PBE+D3(BJ) run on (0 1 0) InGaAlP3 surface (space group Imm2, No. 44), film 9.9 angstroms in thickness finished: computed band gap = 0.9 eV
HSE03 run on (1 1 0) NbP surface (space group I4_1md, No. 109), film 14.2 angstroms in thickness (remark: doubtful: the gap is so narrow that the bands may be crossed or inverted) finished: computed band gap = 0.1 eV [experimental value: bulk NbP (non-centrosymmetric tetragonal, I41md): band gap 0 eV (metallic, no gap)]
r2SCAN meta-GGA run on (10-10) SrCa2F6 surface (space group P-3m1, No. 164), film 10.2 angstroms in thickness finished: computed band gap = 6.6 eV
DFT (PBE) run on (1 0 0) antiferrodistortive SrTiO3 surface, film 8.3 angstroms in thickness finished: computed band gap = 2.4 eV [experimental value: bulk SrTiO3 (perovskite, I4/mcm): band gap 3.22 eV (single crystal, 8 K, photoluminescence)]